formula  symmetry  case  functional  remark  result  experiment
Cu2NiAl3  P4/mmm  lattice fixed to that of Ru2NiAl3  r2SCAN meta-GGA  -  average DOS within approximately ±0.2 eV of the Fermi level 0.198 states/eV per atom  -
ZrSe2O6  P-3m1  -  r²SCAN+D3(BJ)  -  a-axis length 5.560 Å; c-axis lattice parameter 5.282 Å; volumetric mass density 4.053 g/cm³; average nearest-neighbour interatomic distance 1.733 Å; shortest O–X distance (X in the first shell) 1.691 Å; largest O–ligand distance in the first coordination shell 1.691 Å  ZrSe2O6 (phase not stated): density = 4.3 g/cm³
NbSiC2  P3m1  -  r2SCAN meta-GGA  -  cell volume per atom 12.3 Å³ per atom  -
C12H12O4  C2/m  at 4.5 gigapascals  optB88-vdW  -  cell volume per atom 7.3 Å³ per atom  C12H12O4 (C2/m) at ambient pressure: volume = 9.20 Å³/atom (293 K, diffraction)
TiPdPb  F-43m  -  PET-OMat-S+D3(BJ) (machine-learned potential)  without LO-TO splitting  top zone-centre optical mode 214 cm⁻¹  -
Hg2SeTe  Pmmn  -  SevenNet-l3i5 (machine-learned potential)  -  cell volume per atom 27.0 Å³ per atom  -
HfWO5  C2/m  uniaxially strained by +1% along [001]  r2SCAN meta-GGA  -  a-axis length 7.696 Å; b 7.792 Å; c-axis lattice parameter 6.914 Å; volumetric mass density 7.447 g/cm³; average nearest-neighbour interatomic distance 1.887 Å; shortest O–X distance (X in the first shell) 1.846 Å  -
Ta2Nb3Te4  Cm  -  DFT (PBEsol)  -  cell volume per atom 21.2 Å³ per atom  -
Ba3Ge2Si2  Immm  at 4.5 gigapascals  DFT (PBEsol)  -  average DOS within approximately ±0.2 eV of the Fermi level 0.550 states/eV per atom  -
NpRh2Ge2  I4/mmm  (110) biaxial strain, ε = +1.5%  DFT (PBEsol)  -  a-axis length 4.062 Å; c-axis lattice parameter 10.58 Å; volumetric mass density 11.19 g/cm³; average nearest-neighbour interatomic distance 2.580 Å; shortest Np–X distance (X in the first shell) 3.115 Å; largest Np–ligand distance in the first coordination shell 3.335 Å  -
MgLa2  I4/mmm  -  SevenNet-0 (machine-learned potential)  doubtful: it relaxed to a cell whose proportions differ from the given one's by over 8%  shear modulus (VRH average) 5.13 GPa; E_Hill 14.63 GPa; elastic tensor component C11 34.17 GPa; elastic tensor component C12 31.59 GPa; elastic tensor component C13 31.12 GPa; elastic tensor component C33 37.77 GPa  -
C6H6Cl6FeO9Ru2  P-1  at 1 gigapascals  r²SCAN+rVV10  -  maximum spin magnetic moment on a single atom 3.493 μB  -
L21 Ni2CuSn  -  uniaxially strained by +2% along [110]  rev-vdW-DF2  -  average DOS within approximately ±0.2 eV of the Fermi level 0.549 states/eV per atom; Fermi velocity averaged over the Fermi surface 6.089 10⁵ m/s  -
MnRu3  Pmmn  (001) biaxial strain, ε = -1.2%  r2SCAN meta-GGA  -  average DOS within approximately ±0.2 eV of the Fermi level 0.873 states/eV per atom; elastic strain energy 7.875 meV/atom; avg. in-plane stress (+ = tension) -8.318 GPa  -
Zn6Hg2S6TeSe  Imm2  biaxially strained by +1.6% in the (001) plane, cell otherwise fixed  HSE06 hybrid DFT  -  calculated Eg^dir 1.555 eV; directionally averaged hole effective mass (harmonic mean) 0.332 m_e; elastic strain energy 4.644 meV/atom; avg. in-plane stress (+ = tension) 2.114 GPa  -
W2Mo2SSe7  P3m1  (0001) biaxial strain, ε = +0.5%  rev-vdW-DF2  -  me* 0.72 m_e  -
OsBi6O12  R-3  at 8 GPa  r2SCAN meta-GGA  -  calculated energy gap 0.00 eV  -
K2NiH4  I4/mmm  -  HSE06 hybrid DFT  -  cell volume per atom 17.5 Å³ per atom  -
FeCo4Pt6Mn  Pmm2  -  DFT (PBEsol)  -  volumetric mass density 15.88 g/cm³; average nearest-neighbour interatomic distance 2.633 Å; a-axis length 2.679 Å; b 5.352 Å; c-axis lattice parameter 11.06 Å; average nearest-neighbor distance at the 12-coordinate Mn site 2.672 Å  -
InCuFe2S4  I-42m  lattice fixed to that of InCuFe2Se4  HSE06 hybrid DFT  -  maximum spin magnetic moment on a single atom 3.521 μB  -
Hf3Zr2MnGaSb2  Amm2  NM calculation  MS1  -  average DOS within approximately ±0.4 eV of the Fermi level 0.744 states/eV per atom  -
manganese aluminum germanide (MnAlGe)  Pmmn  ↑↓↑↓ spin order  HSE06 hybrid DFT  doubtful: it includes the strain energy of another functional's geometry  energy relative to the ferromagnetically initialized state 6.821 meV per Mn atom  -
Ti4TaGe5  P4/mmm  -  SCAN  -  enthalpy of formation -0.40 eV/atom  -
Ba2Au3Pb4As  P-4m2  -  DFT (PBEsol)  without LO-TO splitting  top zone-centre optical mode 134 cm⁻¹  -
half-Heusler MgCuSb  -  -  DFT-LDA  -  lowest optical-branch frequency at the BZ center (negative for an imaginary mode) 176.0 cm⁻¹  -
Ta2Sn  I4/mmm  -  r²SCAN+SOC  -  average DOS within approximately ±0.2 eV of the Fermi level 0.390 states/eV per atom; Fermi velocity averaged over the Fermi surface 5.108 10⁵ m/s  -
La4AgPdSn8  Cm  -  r2SCAN meta-GGA  -  cell volume per atom 27.8 Å³ per atom  -
Ca4FeNi2C5  C2/m  (001) biaxial strain, ε = +1.5%  DFT (PBEsol)  not the ground state  a-axis length 11.15 Å; b 3.790 Å; c-axis lattice parameter 9.585 Å; volumetric mass density 3.517 g/cm³; average nearest-neighbour interatomic distance 1.888 Å; shortest Ca–X distance (X in the first shell) 2.526 Å  -
Ti2TaNbCo4Al4  Cm  -  rSCAN  -  average DOS within approximately ±0.4 eV of the Fermi level 0.624 states/eV per atom  -
C3H7PO2  P-1  at 4 gigapascals  DFT-LDA  -  directionally averaged hole effective mass (harmonic mean) 1.648 m_e  -
Mn2Fe3Co3  R-3m  -  MEAM (force field)  -  cell volume per atom 11.6 Å³ per atom  -
trifluorophosphine (PF3)  Ama2  (100) biaxial strain, ε = +0.75%  LC-ωPBE  -  calculated energy gap 13.14 eV  -